Sr2V3O8(OH) (P21/m): theory against experiment

Volume. Calculations give 12.63 Å³/atom with r2SCAN+U. Measurements give 12.64 Å³/atom (293 K, diffraction).